DFT results

Q: What does SCAN0 give for rhombohedral LiInSeTe (R3m, #160)?
A: The volume is 29.3 Å³/atom.

Experimentally, RhMg (Pm-3m) has a volume of 14.88 Å³/atom (diffraction).
Task: estimate the optB88-vdW result for CsCl-type RhMg (Pm-3m).
Answer: volume 15.3 Å³/atom

Q: What does MACE-MPA-0 (machine-learned potential) give for GaZn2KSe4 (I-4)?
A: The volume is 28.0 Å³/atom.

Task: estimate the hybrid DFT (HSE06) result for tetragonal Ag$_{3}$Sc$_{2}$Au$_{2}$Zn (P-4m2, #115).
Answer: volume 18.0 Å³/atom

Task: estimate the r2SCAN+rVV10+SOC result for rhombohedral Ag$_{2}$PbGeCl$_{6}$ (R3, #146).
Answer: volume 26.4 Å³/atom

Experiment gives CaZrO3 (Pm-3m) a volume of 12.99 Å³/atom (diffraction).
Q: What does rigid-ion Morse (force field) give for rhombohedral CaZrO$_{3}$ (calcium zirconium trioxide) (R-3c, #167)?
A: The volume is 13.3 Å³/atom.

Q: What does PET-OMat-S (machine-learned potential) give for rhombohedral Ca$_{3}$MoO$_{6}$ (R-3, #148)?
A: The volume is 14.2 Å³/atom.

Q: What does MACE-MPA-0 (machine-learned potential) give for La6Sb3Se2S (C2/m)?
A: The volume is 31.4 Å³/atom.